crystal	symmetry	case	observed	theory	result
sillimanite (Al₂SiO₅)	-	-	a = 7.681, b = 5.777, c = 7.488 Å (298 K, diffraction, on the paper's own axes)	r²SCAN	cell parameter a 7.666 angstrom; b lattice parameter 5.766 angstrom; lattice parameter c 7.493 angstrom
In₄P₂AsSb	P4̄2m	substitutional Te on the Sb site, on 1 of 4 sublattice sites	-	r²SCAN	cell parameter a 6.131 angstrom; lattice parameter c 6.149 angstrom; average bond length at the dopant site (4 nearest neighbors) 2.894 angstrom; change in average atomic volume 0.882 %
Al₃NPAs	Imm2	substitutional Ge on the Al site (site 1 of 3), on 1 of 15 sublattice sites	-	r²SCAN	cell parameter a 3.653 angstrom; b lattice parameter 3.663 angstrom; lattice parameter c 15.34 angstrom; average bond length at the dopant site (4 nearest neighbors) 2.350 angstrom; change in average atomic volume 0.223 %
4H-Ge	P63/mmc	Ga substituting for Ge (site 1 of 2), 1 in 32	-	PBEsol	cell parameter a 4.008 angstrom; lattice parameter c 13.18 angstrom; average bond length at the dopant site (4 nearest neighbors) 2.433 angstrom; change in average atomic volume -0.391 %
MoSSe	Cm	substitutional Br on the S site (site 1 of 4), 25% Br substitution	-	PBE+D3(BJ)	cell parameter a 25.91 angstrom; b lattice parameter 3.225 angstrom; lattice parameter c 5.571 angstrom; average bond length at the dopant site (3 nearest neighbors) 2.656 angstrom; change in average atomic volume 2.541 %
LuScO₂Br₂	P4mm	substitutional Se on the Br site (8-fold site), on 1 of 8 sublattice sites	-	PBE+D3(BJ)	cell parameter a 3.679 angstrom; lattice parameter c 8.152 angstrom; average bond length at the dopant site (8 nearest neighbors) 3.035 angstrom; change in average atomic volume -0.941 %
InAl₅P₂As₄	Pmm2	-	-	PBEsol	cell parameter a 4.007 angstrom; b lattice parameter 4.015 angstrom; lattice parameter c 17.02 angstrom
Bi₃SbSe₂Te₄	-	freestanding sheet	-	PBEsol	cell parameter a 4.234 angstrom; b lattice parameter 7.349 angstrom; vertical distance between the top and bottom atoms 7.349 angstrom
HfMo₂	Fd3̄m	substitutional Ti on the Hf site, on 1 of 8 sublattice sites	-	PBEsol	cell parameter a 7.471 angstrom; average bond length at the dopant site (16 nearest neighbors) 3.120 angstrom; change in average atomic volume -0.725 %
ordered W₀.₅Mo₀.₅Se₂	P3̄m1	substitutional Nb on the W site, on 1 of 6 sublattice sites	-	rev-vdW-DF2	cell parameter a 3.319 angstrom; lattice parameter c 25.96 angstrom; average bond length at the dopant site (6 nearest neighbors) 2.579 angstrom; change in average atomic volume 0.334 %
rhombohedral KNbO3	R3m	Hf substituting for Nb, 1 in 7	-	PBEsol	cell parameter a 5.677 angstrom; lattice parameter c 6.957 angstrom; average bond length at the dopant site (6 nearest neighbors) 2.073 angstrom; change in average atomic volume 0.959 %
HfZrTiN₃	P3m1	substitutional vanadium on the Hf site, on 1 of 4 sublattice sites	-	PBEsol	cell parameter a 3.115 angstrom; lattice parameter c 7.606 angstrom; average bond length at the dopant site (6 nearest neighbors) 2.180 angstrom; change in average atomic volume -1.902 %
ordered PdGe₀.₅Si₀.₅	P2₁	-	-	PBEsol	cell parameter a 4.963 angstrom; b lattice parameter 4.719 angstrom; lattice parameter c 5.113 angstrom; density 8.750 g cm⁻³; average distance from each atom to its closest neighbor 2.483 angstrom; conventional-cell β 96.37 °
ordered MoSe₁.₅Te₀.₅	Pmn2₁	substitutional vanadium on the Mo site (next to 3 Se and 3 Te), on 1 of 8 sublattice sites	-	PBE+D3(BJ)	cell parameter a 3.314 angstrom; b lattice parameter 13.03 angstrom; lattice parameter c 5.764 angstrom; average bond length at the dopant site (6 nearest neighbors) 2.569 angstrom; change in average atomic volume -0.485 %
GeSi2C2Sn	P3m1	-	-	PBEsol	cell parameter a 3.486 angstrom; lattice parameter c 8.748 angstrom
cristobalite-type BPO4	I-4	-	a = 4.34, c = 6.65 Å (tetragonal, ordered low-cristobalite superstructure, 293 K, powder X-ray diffraction with LaB6 standard)	r²SCAN	cell parameter a 4.354 angstrom; lattice parameter c 6.661 angstrom
monoclinic GaAlO₃	C2/m	-	-	PBEsol	cell parameter a 12.02 angstrom; b lattice parameter 2.963 angstrom; lattice parameter c 5.728 angstrom; conventional-cell β 104.2 °
ordered Si₀.₅Sn₀.₅	P6₃mc	-	-	r²SCAN	cell parameter a 4.237 angstrom; lattice parameter c 6.989 angstrom; density 4.487 g cm⁻³; average distance from each atom to its closest neighbor 2.600 angstrom; d_min (non-H atoms only) 2.600 angstrom
TaNbB2	Amm2	Cl substituting for B (site 1 of 2), 12.5% Cl	-	PBEsol	cell parameter a 3.299 angstrom; b lattice parameter 3.285 angstrom; lattice parameter c 8.618 angstrom; average bond length at the dopant site (2 nearest neighbors) 2.331 angstrom; change in average atomic volume 4.585 %
MgCoO₂	R3̄m	substitutional Bi on the Co site, 25% Bi substitution	-	PBEsol	cell parameter a 3.011 angstrom; lattice parameter c 15.59 angstrom; average bond length at the dopant site (6 nearest neighbors) 2.315 angstrom; change in average atomic volume 11.45 %
NbWSSe₃	P3m1	substitutional Ta on the W site, on 1 of 4 sublattice sites	-	r2SCAN+D3(BJ)	cell parameter a 3.370 angstrom; lattice parameter c 12.72 angstrom; average bond length at the dopant site (6 nearest neighbors) 2.571 angstrom; change in average atomic volume 1.236 %
ScAlO₃ (scandium aluminate)	R3c	-	-	r²SCAN	cell parameter a 5.076 angstrom; lattice parameter c 13.14 angstrom
cotunnite-type SnCl2	Pnma	-	a = 7.793, b = 4.43, c = 9.207 Å (diffraction, on the paper's own axes)	rev-vdW-DF2	cell parameter a 7.707 angstrom; b lattice parameter 4.385 angstrom; lattice parameter c 9.190 angstrom
ordered Cd₀.₂₅Mg₀.₇₅O	Amm2	-	-	PBEsol	cell parameter a 3.326 angstrom; b lattice parameter 7.903 angstrom; lattice parameter c 8.221 angstrom
AuSb₂ (gold diantimonide)	Pa3̄	substitutional Bi on the Sb site, on 1 of 16 sublattice sites	-	PBEsol	cell parameter a 6.686 angstrom; average bond length at the dopant site (4 nearest neighbors) 2.876 angstrom; change in average atomic volume 0.669 %
LiBaGaF6	P312	-	-	PBE	cell parameter a 5.325 angstrom; lattice parameter c 5.591 angstrom
Cd₃Zn₃S₄Se₂	P3m1	-	-	PBE	cell parameter a 4.074 angstrom; lattice parameter c 20.21 angstrom
HfTe₂ (hafnium ditelluride)	P3̄m1	-	a = 3.949, c = 6.651 Å (octahedral, metal-rich sample)	PBE+D3(BJ)	cell parameter a 3.882 angstrom; lattice parameter c 6.560 angstrom; density 8.411 g cm⁻³; average distance from each atom to its closest neighbor 2.870 angstrom; average layer spacing d_avg 6.560 angstrom
YTiGe	P4/nmm	-	a = 4.049, c = 7.63 Å (diffraction)	PBEsol	cell parameter a 4.011 angstrom; lattice parameter c 7.584 angstrom; density 5.699 g cm⁻³; average distance from each atom to its closest neighbor 2.796 angstrom; closest atom–atom distance 2.727 angstrom
WMoSSe₃	P3m1	substitutional I on the Se site (site 2 of 3), on 1 of 12 sublattice sites	-	PBE+D3(BJ)	cell parameter a 3.252 angstrom; lattice parameter c 12.71 angstrom; average bond length at the dopant site (3 nearest neighbors) 2.779 angstrom; change in average atomic volume 1.276 %
CoNiCu₄	R3̄m	substitutional Ga on the Ni site, on 1 of 4 sublattice sites	-	PBEsol	cell parameter a 3.845 angstrom; lattice parameter c 18.77 angstrom; average bond length at the dopant site (8 nearest neighbors) 2.403 angstrom; change in average atomic volume 1.492 %
rocksalt zirconium mononitride	-	substitutional P on the N site, on 1 of 16 sublattice sites	-	r²SCAN	cell parameter a 4.637 angstrom; average bond length at the dopant site (6 nearest neighbors) 2.448 angstrom; change in average atomic volume 3.332 %